- ScInO<sub>3</sub> (scandium indium oxide) in C2/m: MACE-MPA-0 (machine-learned potential) lowest optical phonon at the zone centre (negative if imaginary) 46.39 cm⁻¹
- TiMoSe<sub>4</sub> (titanium molybdenum selenide) in P-6m2: PBE+D3(BJ) formation energy -0.82 eV per atom
- Ca<sub>3</sub>BN<sub>2</sub>Br<sub>3</sub> in R32, (0001)-plane biaxial strain: +2%: DFT (r2SCAN) strain normal to the (0001) plane -1.444 %
- NbMoCN in P3m1, [1-100] axis strained by +3%, remaining dimensions unchanged: DFT-PBEsol density of states within about 0.2 eV of the Fermi level 0.312 states/eV per atom, energy relative to the unstrained cell 14.49 meV/atom, uniaxial stress, positive in tension 14.53 GPa
- Mg6O4SeS in P-3m1: RPBE calculated band gap 0.00 eV
- In<sub>3</sub>Ga<sub>3</sub>P<sub>4</sub>Sb<sub>2</sub> in P3m1: PET-OMat-S (machine-learned potential) formation energy -0.17 eV per atom
- NaLaZr<sub>2</sub>O<sub>6</sub> (sodium lanthanum zirconium oxide) in Imm2: revTPSS calculated smallest direct gap 3.930 eV
- PbTiO2Te in Pmm2: SevenNet-l3i5 (machine-learned potential) formation energy -1.50 eV per atom
- δ-AuSn in P6<sub>3</sub>/mmc, (11-20)-plane biaxial strain: -4.5%: PET-MAD-S 1.6 (machine-learned potential) lowest optical phonon at the zone centre (negative if imaginary) 42.72 cm⁻¹
- WMoN<sub>3</sub>F<sub>3</sub> in Cm, (100)-plane biaxial strain: -1.2%: DFT-PBEsol density of states within about 0.2 eV of the Fermi level 0.388 states/eV per atom, energy relative to the unstrained cell 4.476 meV/atom, mean in-plane stress, positive in tension -3.479 GPa
- Co<sub>4</sub>B<sub>3</sub> (cobalt boride) in C2/c: DFT (r2SCAN) net magnetic moment 0.54 μB per atom
- hexagonal MnNiGe, under uniaxial strain of +3% in the [1-100] direction: DFT-PBE density of states within about 0.2 eV of the Fermi level 0.719 states/eV per atom, spin polarisation near the Fermi level -21.75 %, largest spin moment on one atom 2.951 μB, energy relative to the unstrained cell 5.935 meV/atom, uniaxial stress, positive in tension 4.989 GPa
- Co4MgGe in P-6m2: DFT-PBE lattice constant a 4.145 Å, lattice constant c 4.926 Å, density 7.537 g/cm³, mean distance to the nearest neighbour 2.412 Å
- Hf2Ti2TaN5 in Imm2: hybrid DFT (HSE06) calculated band gap 0.00 eV
- SnPb4Ge5 in I-4m2: SevenNet-0 (machine-learned potential) formation energy 0.23 eV per atom
- ScY<sub>2</sub>AlO<sub>6</sub> (scandium yttrium aluminum oxide) in R3: DFT-PBE bulk modulus 158 GPa
- W<sub>2</sub>Mo<sub>2</sub>S<sub>3</sub>Se<sub>5</sub> in Cm, (100)-plane biaxial strain: -1%: r2SCAN+D3(BJ) volume 19.2 Å³ per atom
- alpha-GeSe in Pnma: hybrid DFT (HSE06) calculated smallest direct gap 1.480 eV [measured: smallest direct gap = 1.21 eV (orthorhombic layered, 300 K, photoreflectance)]
- YInGaN3 in Imm2: WC calculated band gap 0.49 eV
- CuAlTe2, sheet, +6% uniaxial strain in its plane, at right angles to a shortest lattice vector, other dimensions held: HSEsol calculated band gap 1.32 eV
- Sn<sub>2</sub>SSe<sub>3</sub> in P-3m1, P-3m1-ordered, unlike-pair fraction 12%: PBE+D3(BJ) volume 24.7 Å³ per atom
- NbWS<sub>2</sub>Se<sub>2</sub> in P-6m2, at 1.5 GPa: DFT (LDA) calculated band gap 0.00 eV
- ZnO (zinc oxide) in R-3m, cell parameters taken from NiO: SevenNet-l3i5 (machine-learned potential) bulk modulus 242 GPa [measured: unstrained ZnO (wurtzite, P63mc): bulk modulus = 142.6 GPa]
- RbAgO (rubidium silver oxide) in I4/mmm, (001)-plane biaxial strain: -0.5%: DFT-PBEsol energy relative to the unstrained cell 0.291 meV/atom, mean in-plane stress, positive in tension -0.326 GPa
- Ba<sub>2</sub>SrPbHf<sub>4</sub>O<sub>12</sub> in I4/mmm, [100] axis strained by -2.4%, remaining dimensions unchanged: HSE06@PBE calculated band gap 5.42 eV
- ZrTiN (zirconium titanium nitride) in Cmmm, under uniaxial strain of +2% in the [010] direction: PET-OMAD-S (machine-learned potential) energy relative to the unstrained cell 4.782 meV/atom, uniaxial stress, positive in tension 5.465 GPa
- TaWCN in R3m: PET-MAD-S 1.6 (machine-learned potential) lowest optical phonon at the zone centre (negative if imaginary) 135.2 cm⁻¹
- intermetallic Sr<sub>2</sub>AgAuBi<sub>2</sub> in P-6m2: optB88-vdW (remark: doubtful: it includes the strain energy of another functional's geometry) formation energy -0.70 eV per atom
- Fe2MnPd2Ni3 in Pmm2: PET-OMat-S (machine-learned potential) (remark: not the ground state) bulk modulus 159 GPa
- δ-VN: MS2 density of states within about 0.2 eV of the Fermi level 0.826 states/eV per atom, mean Fermi velocity 4.292 10⁵ m/s
- MoMnN in P2/c: PET-OMat-S (machine-learned potential) formation energy -0.24 eV per atom
- Sc<sub>4</sub>AlN<sub>5</sub> (scandium aluminum nitride) in Immm: SevenNet-0 (machine-learned potential) bulk modulus 212 GPa